Computed values

## MoN (P6$_3$/mmc), +0.75% uniaxial strain along [0001]
r2SCAN meta-GGA results
phonon-limited resistivity at 300 K: 18.4 μΩ cm

## RuTaAs (F$\bar{4}$3m)
DFT (PBEsol) results
bulk modulus: 208 GPa

## K4BaSnSe2Te2 (Pm)
DFT (PBEsol) results
computed smallest direct gap: 1.342 eV

## LiK$_2$As (R3m), on the lattice of K2LiP
r2SCAN meta-GGA results
mean distance to the nearest neighbour: 3.010 Å
mean distance from the As site to its 3 nearest neighbours: 2.748 Å

## BaScTe2F (P4/mmm)
r2SCAN meta-GGA results
mean electron effective mass: 0.27 m_e

## KBaAs (F-43m)
HSE06 hybrid DFT results
remark: without LO-TO splitting
highest zone-center phonon frequency: 131 cm-1

## CdSbP (C2), +1% uniaxial strain along [100]
MACE-MPA-0 (machine-learned potential) results
energy relative to the unstrained cell: 0.257 meV/atom
uniaxial stress, positive in tension: 0.294 GPa

## Nb$_4$Zr$_2$C$_3$ (P$\bar{3}$m1)
r2SCAN+SOC results
volume: 15.0 Å³/atom

## SnThNa$_2$S$_4$ (P2/m)
HSE06 hybrid DFT results
volume: 24.7 Å³/atom

## GaO (Immm), at 2 GPa
HSE06 hybrid DFT results
computed smallest direct gap: 3.242 eV

## V$_5$Ge (Cmmm), on the lattice of Nb5Ge
r2SCAN meta-GGA results
mean distance to the nearest neighbour: 2.813 Å
mean distance from the V site to its first shell of neighbours: 2.994 Å

## Zr$_2$B (R3m)
vdW-DF3-opt2 results
density of states within about 0.2 eV of the Fermi level: 0.819 states/eV per atom

## rhombohedral RuNaF6 (R-3, rhombohedral)
HSE06 hybrid DFT results
remark: doubtful: it relaxed to a cell whose proportions differ from the given one's by over 8%
computed band gap: 3.77 eV

## B8 AlP
DFT (PBEsol) results
density of states within about 0.2 eV of the Fermi level: 0.180 states/eV per atom
mean Fermi velocity: 5.729 10⁵ m/s

## La2CoRh2Ni (C2/m)
MACE-MPA-0 (machine-learned potential) results
lowest optical phonon at the zone centre (negative if imaginary): 72.36 cm⁻¹

## monoclinic AlCl2I (C2/m, monoclinic)
r2SCAN+D3(BJ) results
lowest optical phonon at the zone centre (negative if imaginary): 35.30 cm⁻¹

## AlRh$_4$Mg$_3$ (P4/mmm)
r2SCAN meta-GGA results
phonon-limited resistivity at 300 K: 4.8 μΩ cm

## InCu$_3$ (Pm$\bar{3}$m)
HSE06 hybrid DFT results
lowest optical phonon at the zone centre (negative if imaginary): 110.7 cm⁻¹

## Sr2AsBr (R-3m), +3.6% biaxial strain in the (0001) plane
vdW-DF-cx results
volume: 33.4 Å³/atom

## MgIn2 (Cmmm)
PET-OMAD-S (machine-learned potential) results
formation energy: -0.05 eV/atom

## KMg4SbBi2 (P4/mmm), +1.6% uniaxial strain along [001]
HSE06 hybrid DFT results
computed smallest direct gap: 1.326 eV
energy relative to the unstrained cell: 0.803 meV/atom
uniaxial stress, positive in tension: 0.502 GPa

## Cs3SeO4H (P-43m)
HSE06 hybrid DFT results
lowest optical phonon at the zone centre (negative if imaginary): 30.84 cm⁻¹

## InZrHf$_2$C (P4/mmm)
r2SCAN meta-GGA results
remark: without LO-TO splitting
highest zone-center phonon frequency: 566 cm-1

## Co$_3$CrTa$_2$ (R$\bar{3}$m)
HSE06 hybrid DFT results
formation energy: 0.37 eV/atom

## Al$_5$Ga$_2$As$_2$Sb$_5$ (R3m)
HSE06 hybrid DFT results
formation energy: -0.34 eV/atom

## CdMg$_2$CaO$_4$ (Cmmm), -3% biaxial strain in the (001) plane
r2SCAN meta-GGA results
lattice constant a: 6.194 Å
lattice constant b: 8.803 Å
lattice constant c: 3.290 Å
density: 4.908 g/cm³
mean distance to the nearest neighbour: 2.200 Å
shortest distance from Mg to its first shell of neighbours: 2.201 Å

## CaBaAsF (P4/nmm)
DFT-LDA results
formation energy: -2.36 eV/atom

## ilmenite-type MnGeO$_3$
DFT (PBEsol) results
net magnetic moment: 0.00 μB/atom

## ZnVTi$_2$ (P4/mmm)
optB88-vdW results
remark: doubtful: it includes the strain energy of another functional's geometry
formation energy: -0.09 eV/atom

## Ru (Im$\bar{3}$m)
DFT (PBEsol) results
volume: 13.7 Å³/atom
lab value: Ru (P63/mmc): volume 13.55 Å³/atom (diffraction)

## Ga$_3$Zn$_3$Ti (R$\bar{3}$m)
HSE06 hybrid DFT results
density of states within about 0.2 eV of the Fermi level: 0.233 states/eV per atom

## Cr$_5$Ti (C2/m)
HSE06 hybrid DFT results
remark: without LO-TO splitting
highest zone-center phonon frequency: 375 cm-1